Calculated properties

## antifluorite Na₂S, biaxially strained by +2% in the (001) plane
GW (G0W0 from PBE) results
calculated direct band gap: 4.064 eV

## TaTi2C2N in P-3m1
PBEsol results
basal-plane ρλ: 8.193 10⁻¹⁶ Ω m²
ρλ product along [001]: 9.084 10⁻¹⁶ Ω m²
Poisson's ratio (Voigt–Reuss–Hill average): 0.211
longitudinal sound speed in the polycrystalline material: 8.231 km s⁻¹
transverse wave speed cT in a polycrystalline solid: 4.979 km s⁻¹
Debye temperature from elastic wave velocities: 758.7 K

## GaInSb2 in C222
PBEsol results
V/N: 24.8 Å³ per atom

## LaIr2Si2 in I4/mmm
PBEsol results
density of states N(E) averaged over approximately EF ± 0.2 eV: 0.386 states/eV per atom
polycrystalline shear modulus in the Voigt-Reuss-Hill approximation: 109.0 GPa
Hill Young's modulus EH: 268.0 GPa
C11: 314.9 GPa
C12: 138.4 GPa
C13: 94.81 GPa

## NiH in #225
PBE results
V/N: 6.4 Å³ per atom

## scheelite-type MoBaO₄ in #88, at 12 gigapascals
LDA results
electron effective mass m*: 1.64 m_e

## ZrOs in Pm-3m
rev-vdW-DF2 results
density of states N(E) averaged over approximately EF ± 0.2 eV: 0.245 states/eV per atom

## NbHfSi₂ in #166
PBEsol results
heat of formation: -0.44 eV atom⁻¹

## wurtzite AlN in P63mc, +3% uniaxial strain along [1-100], other dimensions held
HSE06@PBE results
calculated VBM–CBM gap: 5.16 eV
lab value: unstrained AlN (wurtzite, P63mc): band gap = 6.09 eV (single crystal, 10 K, spectroscopic ellipsometry and photoluminescence)

## WNbSi₄ in #123
LDA results
remark: doubtful: it includes the strain energy of another functional's geometry
heat of formation: -0.50 eV atom⁻¹

## zinc-blende ZnSe in F-43m, -1.6% uniaxial strain along [001]
rev-vdW-DF2 results
V/N: 23.4 Å³ per atom
lab value: unstrained ZnSe (F-43m): volume = 22.76 Å³/atom (diffraction)

## Al₂InN₃ in #156, (0001) plane strained biaxially by +3%, remaining dimensions unchanged
PBEsol results
average nearest-neighbor distance: 1.948 Å
shortest N–X distance (X in the first shell): 1.880 Å
longest N bond length in the first coordination shell: 2.196 Å